HSE06 hybrid DFT predicts that Rh7AlBa8F40 [P-1] has a calculated Eg (with SOC) of 2.68 eV.
HSE06 hybrid DFT predicts that alpha-gallium germanium telluride has a volume per atom of 29.5 A^3/atom.
r2SCAN+U gives VHfO4 [P2/c] (face: (0 1 1)) an overpotential for water oxidation to O₂ of 1.53 V, a reaction Gibbs energy ΔG of the OH-to-O step of 0.19 eV and a free energy of adsorption ΔG_ads of OH of -0.36 eV.
r2SCAN meta-GGA gives a neutral O vacancy in Bi2(SO4)3 [C2/c] (O-rich) an energy of formation of 2.55 eV.
r2SCAN meta-GGA gives the AlAgSeS (010) surface [Cc] a surface energy per unit area of 0.47 J m-2.
r2SCAN+U gives WV16Ti7O32 [I-42m] a calculated band gap Eg of 1.21 eV.
r2SCAN meta-GGA predicts that Mg17Al11Si [Cm] has a density of 2.16 g/cm3, a decomposition energy (negative if stable) of 28 meV per atom, a cohesive energy of 2.54 eV/atom and a DOS at EF of 0.32 per eV per atom.
HSE06 hybrid DFT gives BeZn3S4 [R3m] a formation energy of -0.98 eV/atom.
r2SCAN+rVV10 gives InSn2As [I-42d] a K0 of 47 GPa.
derived from r2SCAN, and from the RPA on the lowest face (on RPBE's orbitals, with r2SCAN's relaxation) gives AlB2-type ScB2 [P6/mmm] a Rice–Thomson ratio μb/γ (b = atomic spacing, γ = RPA surface energy) of 16.9.
r2SCAN meta-GGA gives the (112) surface of Lu3Si4 [Immm] a surface energy per unit area of 1.11 J m-2.
r2SCAN+rVV10 gives In24FeSi11S36 [P1] a volume per atom of 25.0 A^3/atom.
r2SCAN meta-GGA predicts that rock-salt ScSe [Fm-3m] has a magnetization M of 0.00 μB/atom.
a calculation of effective masses (r2SCAN on HSE06's structure, without spin-orbit coupling) gives GaCa2SbN4 [Pmn2_1] an electron effective mass for density of states calculations of 0.23 mₑ, a hole DOS mass of 6.63 mₑ, a direction-averaged hole mass of 2.98 mₑ, a minimum interband spacing to the next-higher band over near-edge electron states of 1.89 eV, an electron effective mass in the lightest direction of 0.15 mₑ and a m*e along the heaviest axis of 0.32 mₑ.
r2SCAN+rVV10 gives β-SrGeP2O8 a volume per atom of 12.0 A^3/atom. Experiment gives SrGeP2O8 (C2/c) a volume of 12.17 Å³/atom (293 K, diffraction).
r2SCAN+D4 predicts that Sb3Se4 [C2/m] has a magnetization M of 0.00 μB/atom.